Calculated properties

La$_{2}$InTe (space group P4/mmm, No. 123) by TM => theoretical E$_{g}$ 0.00 eV
chalcopyrite-type CuPN$_{2}$, uniaxial [001] strain of +2.4%, laterally clamped by PBEsol => theoretical E$_{g}$ 1.86 eV
Na$_{2}$LaScSeS$_{3}$ (space group Pm, No. 6), -1% biaxial strain parallel to (010) by WC => theoretical E$_{g}$ 1.74 eV
Au$_{2}$BrI (space group P4$_{2}$cm, No. 101) by GW (G₀W₀@HSE06) => theoretical E$_{g}$ 2.75 eV
KCuSe (space group Cmcm, No. 63), lattice fixed to that of KCuS by N12 => theoretical E$_{g}$ 1.67 eV
HfZr$_{2}$S$_{2}$Se$_{2}$Te$_{2}$ (space group Cm, No. 8) by HISS => theoretical E$_{g}$ 0.00 eV
Ga$_{2}$Ge$_{2}$O$_{7}$ (space group C2/m, No. 12) by EV93 => theoretical E$_{g}$ 3.07 eV
B2NP (space group P3m1), at 4 GPa by MN12-L (remark: doubtful: the gap is so narrow that the bands may be crossed or inverted) => theoretical E$_{g}$ 0.10 eV
ZnBiS$_{2}$Cl (space group C2/m, No. 12) by DD-RSH-CAM+SOC => theoretical E$_{g}$ 2.68 eV
Zr2Pt2GaSb (space group I-42d), at 2 GPa by HSE06 => theoretical E$_{g}$ 1.45 eV
L21 Zr$_{2}$TiAl by PBEsol+DMFT => theoretical E$_{g}$ 0.00 eV
PtRhCuAl (space group P42/mmc) by optPBE-vdW => theoretical E$_{g}$ 0.00 eV
TiV$_{3}$C$_{2}$ (space group P3m1, No. 156) by PBEsol => theoretical E$_{g}$ 0.00 eV
RuNaF₆ (space group R3̄, No. 148), +0.5% biaxial strain in the (0001) plane by HSE06 (remark: doubtful: it relaxed to a cell whose proportions differ from the given one's by over 8%) => theoretical E$_{g}$ 3.78 eV
BaLaTe$_{2}$ (space group R$\bar{3}$m, No. 166), -1% biaxial strain parallel to (0001) by HSEsol+SOC => theoretical E$_{g}$ 0.00 eV
Sr$_{2}$H$_{4}$SeS$_{3}$ (space group Cm, No. 8) by CAM-B3LYP => theoretical E$_{g}$ 7.21 eV
Cu$_{3}$Hg$_{2}$In$_{3}$Te$_{8}$ (space group P$\bar{4}$, No. 81) by r2SCAN+rVV10+SOC => theoretical E$_{g}$ 0.00 eV
wurtzite AlN (space group P63mc), +0.75% shear strain between [0001] and [1-100] by LDA => theoretical E$_{g}$ 4.29 eV; vs lab value: unstrained AlN (wurtzite, P63mc): band gap 6.2 eV (298 K)
rhombohedral BaBiO$_{3}$ (space group R$\bar{3}$, No. 148), +2.25% shear, axes [1$\bar{1}$00] and [0001] by optB88-vdW (remark: doubtful: the cells may differ in a second way, such as a distortion that only some of them made, so their differences needn't come from the stated change) => theoretical E$_{g}$ 0.18 eV
magnesite (MgCO$_{3}$), 15 GPa by DD-r2SCANH => theoretical E$_{g}$ 9.53 eV
monoclinic Ge₄MoTaTi₆ (space group No. 12) by HSE12s => theoretical E$_{g}$ 0.00 eV
CaZn$_{2}$ (space group Fd$\bar{3}$m, No. 227) by HSE12s => theoretical E$_{g}$ 0.00 eV
InGa$_{3}$P$_{2}$As$_{2}$ (space group R3m, No. 160), +2.25% shear, axes [0001] and [1$\bar{1}$00] by DD-r2SCANH => theoretical E$_{g}$ 1.05 eV
Na$_{2}$TeBr$_{3}$Cl$_{3}$ (space group Cm, No. 8) by HSE12 => theoretical E$_{g}$ 3.29 eV
B$_{3}$AlP$_{2}$Sb$_{2}$ (space group P3m1, No. 156) by MS-PBEl => theoretical E$_{g}$ 0.00 eV
MoTlOCl4 (space group C2) by M05-2X => theoretical E$_{g}$ 4.67 eV
HfSe$_{2}$ (space group P6$_{3}$mc, No. 186) by HSE06 => theoretical E$_{g}$ 1.23 eV; vs lab value: HfSe2 (P-3m1): band gap 1.1 eV
VRh (space group Cmmm, No. 65), +3% biaxial strain parallel to (100) by HSE06 => theoretical E$_{g}$ 0.00 eV
Sc$_{2}$MgO$_{4}$ (space group R3m, No. 160) by HSE06 => theoretical E$_{g}$ 4.60 eV
NaBiZr2O6 (space group R3) by HSE06 => theoretical E$_{g}$ 4.57 eV
NaPbSeCl (space group R3m, No. 160) by MS2 => theoretical E$_{g}$ 2.14 eV
Sc$_{6}$InGa$_{2}$S$_{3}$ (space group C2/m, No. 12) by r2SCAN+SOC => theoretical E$_{g}$ 0.00 eV